Formula  Space group  Case  Functional  Volume per atom [Å³ per atom]  experiment
GeHfO4  P-3m1, trigonal  at 2 gigapascals  PET-OMAD-S (machine-learned potential)  24.3  GeHfO4 (I41/a) at ambient pressure: volume = 10.34 Å³/atom (diffraction)
InGa2P3  Imm2  at 1 GPa  GFN1-xTB (tight binding)  23.1  -
CsCl-type RbBr  Pm-3m  +0.75% uniaxial strain along [110]  DFT (r2SCAN)  35.3  unstrained RbBr (Fm-3m): volume = 40.65 Å³/atom (diffraction)
ThSb2 (thorium diantimonide)  P4/nmm, tetragonal  -  DFT (r2SCAN)  29.8  volume = 28.97 Å³/atom (diffraction)
MoW3O12  P4, tetragonal  -  DFT-PBEsol  13.5  -
BiRu2AsO6  R3  +0.5% biaxial strain in the (0001) plane  DFT-PBEsol  11.6  -
Ta2O5 (tantalum(V) oxide)  Pmmn, orthorhombic  +2.25% equibiaxial strain in (001)  DFT-PBEsol  14.4  unstrained Ta2O5 (Pmmm): volume = 12.73 Å³/atom (diffraction)
ZrCl4 (zirconium(IV) chloride)  P2/c, monoclinic  -  DFT (LDA)  24.8  volume = 27.82 Å³/atom (diffraction)
TaGe  F-43m  -  DFT (r2SCAN)  24.6  -
beta-H2NiO2  -  -  rVV10  7.8  volume = 7.80 Å³/atom (293 K, diffraction)
L12 PtFe3  -  -  DFT-PBE  13.0  volume = 14.49 Å³/atom (diffraction)
Mo4Te3  R-3m, rhombohedral  +1.6% equibiaxial strain in (0001)  DFT-PBE  20.6  -
C15 CaAl2  Fd-3m  at 2 GPa  LAK  20.6  CaAl2 (Fd-3m) at ambient pressure: volume = 21.49 Å³/atom (diffraction)
Pt3Co3Fe2  P-4m2, tetragonal  ε_[001] = +2.4%, uniaxial  MACE-MPA-0 (machine-learned potential)  13.4  -
InCuAgNi3  P-6m2, hexagonal  at 2.5 gigapascals  DFT-PBE  13.7  -
Ru3C  Cmcm, orthorhombic  at 6 gigapascals  DFT-PBE  11.6  -